Simulation summary

| Crystal | Symmetry | Case | Functional | Remark | Result | measured |
|---|---|---|---|---|---|---|
| yttrium monoaluminate | No. 167 | uniaxial [0001] strain of +1.5% | DFT (PBEsol) | - | mean high-frequency relative permittivity 4.278 | unstrained YAlO3 (orthorhombic distorted perovskite (Pbnm), Pnma): electronic permittivity = 3.7 (single crystal, along c, 300 K, spectroscopic ellipsometry) |
| Co5 Pt1 Ti4 | No. 123 | - | SevenNet-l3i5 (machine-learned potential) | - | lowest zone-center optical phonon frequency (negative if imaginary) 46.09 cm⁻¹ | - |
| calcite-type iron(III) borate | - | - | DFT (PBE) | doubtful | calculated bandgap 0.75 eV | - |
| Se6 Sn1 Ta1 Ti1 | - | ultrathin sheet, in the TiSnTaS6 lattice | optB88-vdW | doubtful | workfunction 5.17 eV | - |
| Cd1 Hg1 O7 V2 | No. 46 | - | PBE+U | - | largest atomic spin magnetic moment 0.000 μB | - |
| Mo1 Nb1 Se8 W2 | No. 25 | uniaxial [001] strain of +1% | DFT-LDA | doubtful: the average over energy may be far from the value at the Fermi level itself, and can even change the other way | density of states N(E) averaged over approximately EF ± 0.4 eV 0.269 states/eV per atom | - |
| Hf2 O8 Ti1 Zr1 | No. 21 | - | DFT (PBE) | - | electron band mass 0.89 m₀ | - |
| Al3 Co1 | No. 123 | - | WC | - | density of states N(E) averaged over approximately EF ± 0.2 eV 0.452 states/eV per atom; Fermi-surface average of vF 5.770 10⁵ m/s | - |
| La1 Re3 Si2 | No. 191 | - | rSCAN | doubtful: the k-mesh, or the interpolation on it, may be too coarse | density of states N(E) averaged over approximately EF ± 0.2 eV 0.746 states/eV per atom | - |
| Au2PdIn | P4/mmm | -2% biaxial strain in the (001) plane | PET-MAD-S 1.6 (machine-learned potential) | - | V/N 17.3 Å3/atom | - |
| ScGaN2 | P-3m1 | - | rSCAN | - | calculated lowest direct bandgap 1.397 eV | - |
| N2 Nb1 Ta1 | No. 25 | external pressure of 10 GPa | DFT-LDA | - | lattice parameter along the a axis 2.829 Å; b 2.891 Å; c 5.004 Å; calculated density 12.24 g/cm³; mean nearest-neighbour (NN) spacing 2.181 Å; minimum first-shell coordination distance d_min of N 2.174 Å | - |
| ZrFe6Si6 | Cmmm | - | DFT-LDA | - | density of states N(E) averaged over approximately EF ± 0.4 eV 1.196 states/eV per atom; largest atomic spin magnetic moment 1.037 μB | - |
| indium(I) fluoride | No. 221 | - | vdW-DF-cx | - | density of states N(E) averaged over approximately EF ± 0.2 eV 0.040 states/eV per atom | - |
| B2 CoAl | Pm-3m | - | DFT (PBEsol) | - | V/N 11.2 Å3/atom | - |
| NbBi | I41md | +1.6% biaxial strain in the (001) plane | DFT (PBE) | - | lattice strain Δd/d0 of the (001) planes -1.648 % | - |
| selenium disulphide | No. 5 | +1% equibiaxial strain in (010) | PBE+D3(BJ) | - | lattice parameter along the a axis 7.205 Å; b 4.234 Å; c 9.405 Å; calculated density 3.313 g/cm³; mean nearest-neighbour (NN) spacing 2.147 Å; minimum first-shell coordination distance d_min of Se 2.278 Å | - |
| Nb1 Ru6 Ta1 | No. 123 | applied [001]–[110] shear of +3.6% | r2SCAN meta-GGA | - | mean nearest-neighbour (NN) spacing 2.706 Å; minimum first-shell coordination distance d_min of Nb 2.706 Å; longest Nb–X distance (X = first-shell neighbor) 2.777 Å | - |
| ditantalum pentoxide | No. 65 | uniaxial [010] strain of +2% | DFT (PBE) | - | longest O–X distance (X = first-shell neighbor) 2.277 Å; mean transverse normal strain -0.558 % | - |
| Br6 Cs2 Pb1 Zn1 | No. 123 | - | PET-OMat-S (machine-learned potential) | - | E_form -1.36 eV per atom | - |
| beryllium telluride | No. 216 | - | HSE06@PBE | - | calculated lowest direct bandgap 4.438 eV | smallest direct gap = 4.1 eV (298 K) |
| Al2 Ba1 Ga2 | No. 12 | - | DFT (PBE) | - | V/N 23.5 Å3/atom | - |
| Al1 B3 N2 P2 | No. 156 | - | DFT (PBEsol) | - | V/N 9.9 Å3/atom | - |
| indium monophosphide | - | under uniaxial strain of +2% in the [111] direction, other dimensions fixed | PBE+D3(BJ) | without LO-TO splitting | maximum zone-center phonon frequency (no LO-TO splitting) 293 cm⁻¹ | unstrained InP (zinc blende, F-43m): highest zone-centre phonon = 302 cm⁻¹ (confocal micro-Raman) |